First-principles data

PdSn4 [Ccce, #68] by PBEsol => enthalpy of formation -0.30 eV/atom [expt.: formation enthalpy -135 kJ/mol]
Pd2PtW [I4/mmm, #139] by PBEsol => enthalpy of formation -0.16 eV/atom
InN, strained +3.38% in shear between [1-100] and [11-20] by PBEsol => E_strain 2.938 meV atom⁻¹, shear stress 1.810 GPa
Al4As3GaN2 [I-4m2, #119] by MACE-MPA-0 (machine-learned potential) (remark: doubtful: it relaxed to a cell whose proportions differ from the given one's by over 8%; without LO-TO splitting) => highest optical phonon frequency at Γ 519 cm^-1
NOTi10 [P-1, #2] by PET-OMat-S (machine-learned potential) => cell volume per atom 15.1 Å³ per atom
CTe2 [P42/mnm, #136], at 2 GPa by LDA => cell volume per atom 27.7 Å³ per atom
ReRuFeAl [F-43m] by optPBE-vdW => cell volume per atom 13.6 Å³ per atom
AsLiOSe [Cm, #8] by HSE06 => calculated direct band gap 1.392 eV
As3PSr6 [Cm, #8] by PBEsol => cell volume per atom 31.2 Å³ per atom
Mg5Ag6Cd [Immm] by PET-MAD-S 1.6 (machine-learned potential) => cell volume per atom 18.1 Å³ per atom
Y8Te3 [R-3m] by r2SCAN => cell volume per atom 32.5 Å³ per atom
Mg2Pb2S3Se [Cmm2, #35] by B1WC => calculated direct band gap 1.936 eV
GaMg2O8Ti3 [R-3m, #166], fixed Mg2Al3GaO8 cell by HSE06 => calculated energy gap 0.00 eV
MnPt [P4/mmm, #123] by MACE-MPA-0 (machine-learned potential) (remark: doubtful: it relaxed to a cell whose proportions differ from the given one's by over 8%) => enthalpy of formation -0.40 eV/atom
C16H22N2O4S [P1, #1], at 2 GPa by HLE17 => average electron effective mass 1.30 m₀
NiAs-type TiTe [P63/mmc] by OFR2 => calculated energy gap 0.00 eV
BeCu2ZrS4 [I-42m] by r2SCAN => average electron effective mass 1.13 m₀
S3Se2TeZr3 [P3m1, #156], +1.6% (0001) biaxial strain by r²SCAN+D3(BJ) => cell volume per atom 25.5 Å³ per atom
Fe3Mn2Pt5 [P4/mmm, #123] by r2SCAN (remark: not the ground state) => electronic density of states near the Fermi level (within about 0.2 eV) 0.575 states/eV per atom, near-E_F spin polarization -54.09 %, G_H 81.62 GPa, Young's modulus (Voigt–Reuss–Hill average) 215.5 GPa, elastic stiffness c11 326.1 GPa, elastic stiffness c12 99.76 GPa
FeO4Pt [Imm2, #44] by GAM => magnetization M 0.00 μ_B/atom
Fe3Ga4Mn [P4/mmm, #123] by LDA => lowest Γ-point phonon frequency excluding acoustic modes (imaginary reported as negative) 103.0 cm^-1
C2MgN2Se2 [P21/c] by r²SCAN+D3(BJ) => enthalpy of formation -0.12 eV/atom
Cu2HgSiS4 [I-42m], at 6 GPa by HSE06 => volume change -6.564 %
Cs2NaIrCl6 [Fm-3m], on the lattice of Cs2AgIrCl6 by HSE06 => calculated direct band gap 3.133 eV, directionally averaged hole effective mass (harmonic mean) 2.816 m₀